{"compound": "Ruddlesden-Popper barium orthoplumbate", "experiment": "volume = 17.53 Å³/atom (diffraction)", "method": "GGA-PBEsol", "volume [Å³/atom]": 17.7}
{"compound": "monoclinic ordered GeSe0.75S0.25", "space_group": "Pc", "method": "rev-vdW-DF2", "density [g/cm³]": 5.079, "mean distance to the nearest neighbour [Å]": 2.543, "lattice constant a [Å]": 5.830, "lattice constant b [Å]": 10.87, "lattice constant c [Å]": 5.827, "β of the conventional cell [°]": 97.67}
{"compound": "tetragonal Lu3Si2F", "space_group": "P-4m2", "method": "GGA-PBEsol", "density of states within about 0.2 eV of the Fermi level [states/eV per atom]": 0.789}
{"compound": "rhombohedral BiNbC2", "space_group": "R3m", "method": "LDA", "remark": "doubtful: the cell is unstable against strain in DFT", "elastic constant C11 [GPa]": 198.7, "elastic constant C12 [GPa]": 88.19, "elastic constant C13 [GPa]": 18.17, "elastic constant C33 [GPa]": 42.19, "elastic constant C44 [GPa]": -12.17}
{"compound": "Ir2CoAl3", "space_group": "C2/m", "system": "-2.4% uniaxial strain along [010]", "method": "GGA-PBEsol", "longest distance from Al to its first shell of neighbours [Å]": 3.042, "mean transverse strain [%]": 0.853}
{"compound": "orthorhombic PbGe7", "space_group": "Pmm2", "method": "PET-MAD-S 1.6 (machine-learned potential)", "bulk modulus [GPa]": 55}
{"compound": "monoclinic ordered Ge0.25Si0.75O2", "space_group": "C2", "system": "+1.2% biaxial strain in the (001) plane", "method": "r²SCAN", "hole mass (harmonic mean over directions) [m_e]": 2.369}
{"compound": "hexagonal La2SSe2", "space_group": "P-6m2", "system": "+2.4% biaxial strain in the (10-10) plane, other dimensions held", "method": "GGA-PBE", "mean distance to the nearest neighbour [Å]": 2.972, "shortest distance from S to its first shell of neighbours [Å]": 2.706, "longest distance from S to its first shell of neighbours [Å]": 2.709}
{"compound": "ScB2N3", "space_group": "P3m1", "system": "on the lattice of AlB2N3", "method": "GGA-PBEsol", "remark": "without LO-TO splitting", "top optical phonon [cm-1]": 1327}
{"compound": "calcite-type GaBO3", "space_group": "R-3c", "system": "-1% uniaxial strain along [1-100]", "method": "GGA-PBEsol", "remark": "doubtful", "hole mass (harmonic mean over directions) [m_e]": 1.364}
{"compound": "monoclinic calcium bromide chloride", "space_group": "P2/m", "method": "rSCAN", "hole mass (harmonic mean over directions) [m_e]": 2.080}
{"compound": "NaCl-type thallous iodide", "experiment": "TlI (Cmcm): density = 7.1 g/cm³ (298 K)", "method": "GGA-PBE", "density [g/cm³]": 6.091, "mean distance to the nearest neighbour [Å]": 3.561, "lattice constant a [Å]": 7.122, "mean distance from the I site to its 6 nearest neighbours [Å]": 3.561}